{"compound": "Sc₂Ir₂GeSi", "space_group": "Pmc2₁", "method": "r2SCAN", "atomic volume [Å³ per atom]": 16.3}
{"compound": "BeGe₃O₇", "space_group": "Cmcm", "method": "r2SCAN", "atomic volume [Å³ per atom]": 9.8}
{"compound": "PbCu2SiTe4", "space_group": "P3121", "method": "r2SCAN", "atomic volume [Å³ per atom]": 29.3}
{"compound": "MgTcRuB2", "space_group": "Pmc21", "method": "PBEsol", "atomic volume [Å³ per atom]": 10.5}
{"compound": "cesium lead iodide (CsPb₂I₅)", "space_group": "Cmmm", "method": "r2SCAN+rVV10", "atomic volume [Å³ per atom]": 46.5}
{"compound": "Ag3HgVO4", "space_group": "P1", "method": "r2SCAN", "atomic volume [Å³ per atom]": 15.4}
{"compound": "ordered InSb₀.₇₅As₀.₂₅", "space_group": "P4̄3m", "method": "r2SCAN+rVV10", "atomic volume [Å³ per atom]": 33.0}
{"compound": "delafossite LaCuO₂", "method": "r2SCAN", "atomic volume [Å³ per atom]": 18.2, "measured": "volume 18.10 Å³/atom (diffraction)"}
{"compound": "ScInMoO6", "space_group": "Pbcn", "method": "r2SCAN", "atomic volume [Å³ per atom]": 11.8}
{"compound": "magnesium telluride (MgTe₉)", "space_group": "C2", "method": "r2SCAN+rVV10", "atomic volume [Å³ per atom]": 33.3}
{"compound": "erbium rhenium oxide (ErReO₅)", "space_group": "C222₁", "method": "PBE0", "atomic volume [Å³ per atom]": 15.6}
{"compound": "RbBiF4", "space_group": "Ama2", "method": "r2SCAN", "atomic volume [Å³ per atom]": 19.7}
{"compound": "wurtzite BeTe", "space_group": "P63mc", "method": "r2SCAN+rVV10", "atomic volume [Å³ per atom]": 22.6}
{"compound": "cobalt aluminum germanide (Co₂AlGe₂)", "space_group": "P2/m", "method": "r2SCAN+rVV10", "atomic volume [Å³ per atom]": 13.1}
{"compound": "thallium mercury sulfide (Tl₂HgS₄)", "space_group": "I4̄2m", "method": "r2SCAN+rVV10", "atomic volume [Å³ per atom]": 26.0}
{"compound": "V3BN", "space_group": "Pnma", "method": "r2SCAN", "atomic volume [Å³ per atom]": 9.8}
{"compound": "(C₂H₆)(CH₄)(HCl)₂(PBrF₂)", "space_group": "P1̄", "method": "r2SCAN+rVV10", "atomic volume [Å³ per atom]": 13.2}
{"compound": "zinc tin bromide (ZnSn₂Br₆)", "space_group": "Cm", "method": "r2SCAN", "atomic volume [Å³ per atom]": 36.1}
{"compound": "indium monosulfide", "space_group": "Pbca", "method": "r2SCAN", "atomic volume [Å³ per atom]": 26.0, "measured": "InS (Pnnm): volume 23.29 Å³/atom (diffraction)"}
{"compound": "magnesium dimolybdate", "space_group": "C2/c", "method": "r2SCAN+U", "atomic volume [Å³ per atom]": 20.7, "measured": "MgMo2O7 (P21/c): volume 15.68 Å³/atom (diffraction)"}
{"compound": "Pt₇Te₂Se₆", "space_group": "P3̄m1", "method": "rev-vdW-DF2", "atomic volume [Å³ per atom]": 20.8}
{"compound": "Ir-Sn compound IrSn₄", "space_group": "P3₁21", "method": "r2SCAN", "atomic volume [Å³ per atom]": 23.3, "measured": "IrSn4 (I41/acd): volume 22.66 Å³/atom (diffraction)"}
{"compound": "ordered Ta₀.₅Nb₂.₅Sn", "space_group": "P4₂/mcm", "method": "r2SCAN", "atomic volume [Å³ per atom]": 18.6}
{"compound": "manganese tin germanide (Mn₃SnGe₂)", "space_group": "P6/mmm", "method": "r2SCAN", "atomic volume [Å³ per atom]": 17.1}
{"compound": "MoB₂S₄", "space_group": "P6̄m2", "method": "r2SCAN+rVV10", "atomic volume [Å³ per atom]": 15.6}
{"compound": "Mg5TaN4", "space_group": "P2/c", "method": "PBEsol", "atomic volume [Å³ per atom]": 12.7}
{"compound": "lead tin oxide (Pb₂SnO₆)", "space_group": "Pnnm", "method": "HSE06", "atomic volume [Å³ per atom]": 13.2}
{"compound": "RbGeTe₂", "space_group": "I4̄2m", "method": "r2SCAN+rVV10", "atomic volume [Å³ per atom]": 33.9}
{"compound": "Bi5Sb3C6H12Te10Cl4", "space_group": "P1", "method": "rev-vdW-DF2", "atomic volume [Å³ per atom]": 22.6}
{"compound": "MnV2O6", "space_group": "C2/m", "method": "r2SCAN+U", "atomic volume [Å³ per atom]": 13.1, "measured": "volume 11.39 Å³/atom (diffraction)"}
{"compound": "SrBrCl", "space_group": "Pnma", "method": "r2SCAN", "atomic volume [Å³ per atom]": 27.6}
{"compound": "Zn4SbAsI2", "space_group": "I-42m", "method": "r2SCAN+rVV10", "atomic volume [Å³ per atom]": 28.4}